First-principles data

formula  symmetry  case  observed  theory  remark  ΔEf [eV atom⁻¹]
Pd₄TeSe₇  R3  -  -  DFT (PBEsol)  -  -0.30
BiSb3Se2Te4  Pm  -  -  PBE+D3(BJ)  -  -0.22
Co₂W₂BP  Pmn2₁  -  -  DFT (PBE)  doubtful: it includes the strain energy of another functional's geometry  -0.40
Pb4TeSe3  Pm-3m  -  -  DFT (PBE)  -  -0.51
NbTaSc₂N₄O₂  Amm2  -  -  MACE-MPA-0+D3(BJ) (machine-learned potential)  -  -1.90
NiCoV₂SiGe  I2₁2₁2₁  -  -  RPBE  doubtful: it includes the strain energy of another functional's geometry  -0.33
B₄N₃P  R-3m  -  -  PBE+D3  doubtful: it includes the strain energy of another functional's geometry  -0.75
YB₂C₂  P4/mbm  -  -  TPSS  -  -0.57
HfSSe  P21/m  sheet, 1 layer  -  DFT (r2SCAN)  doubtful: it includes the strain energy of another functional's geometry  -1.68
cubic Laves phase SrPd2  Fd-3m  -  -  r²SCAN+rVV10  doubtful: it includes the strain energy of another functional's geometry  -0.66
α-Ga2O3  R-3c  -  Ga2O3 (C2/m): formation enthalpy -1089 kJ/mol, or -2.258 eV/atom (298 K, Kubaschewski thermochemical tables)  PW91  doubtful: it includes the strain energy of another functional's geometry  -1.84
WMoN2  P63/mmc  -  -  PET-OMat-S (machine-learned potential)  -  -0.44
In₂NAs  P3m1  -  -  PBE+D4  doubtful: it includes the strain energy of another functional's geometry  0.15
GaIn₃Se₂S₂  Pm  -  -  PBE+D3(BJ)  -  -0.55
CuPt-ordered Ga₂AsSb  -  -  -  PET-OMat-S (machine-learned potential)  -  -0.21
Hf₃Sb  P6₃/mmc  -  -  DFT (LDA)  doubtful: it includes the strain energy of another functional's geometry  -0.27
In6C3TeS2  Cm  -  -  DFT (PBE)  -  0.31
WMo₃Se₂Te₆  -  isolated sheet  -  DFT (LDA)  -  -0.17
LaYTaNbO8  C2  -  -  MACE-MPA-0 (machine-learned potential)  -  -3.34
Ga₂InScO₆  Cm  -  -  DFT (r2SCAN)  doubtful: it includes the strain energy of another functional's geometry  -2.49
BiSbSeTe₂  R3m  -  -  DFT (LDA)  doubtful: it includes the strain energy of another functional's geometry  -0.21
Ti3CrFe4S8  P-3m1  -  -  DFT (PBE)  -  -0.76
CrB-type PbBa  Cmcm  -  formation enthalpy -150 kJ/mol  AM05  -  -0.67
ZrHfSi₂O₈  I-4  -  -  DFT (PBEsol)  doubtful: it includes the strain energy of another functional's geometry  -3.22
AlInPSb  R3m  -  -  DFT (PBE)  doubtful: it includes the strain energy of another functional's geometry  -0.24
SnGeCSi₉  Cm  -  -  rev-vdW-DF2  doubtful: it includes the strain energy of another functional's geometry  0.22
wurtzite GaP  -  -  GaP (F-43m): formation enthalpy -101 kJ/mol  PBE+D3  doubtful: it includes the strain energy of another functional's geometry  -0.46
SnSi₆C₇  R3m  -  -  DFT (r2SCAN)  doubtful: it includes the strain energy of another functional's geometry  -0.11
ZrTi2  P6/mmm  -  -  PET-OMat-S (machine-learned potential)  -  0.03
Hf₃ZrO₈  C2/m  -  -  DFT (PBE)  -  -3.51
GaAlAg₂Te₄  I-4  -  -  MACE-MPA-0 (machine-learned potential)  -  -0.36
chalcopyrite AgGaS2  I-42d  -  formation enthalpy -302.8 kJ/mol (298 K, EMF)  r²SCAN+D4  -  -0.69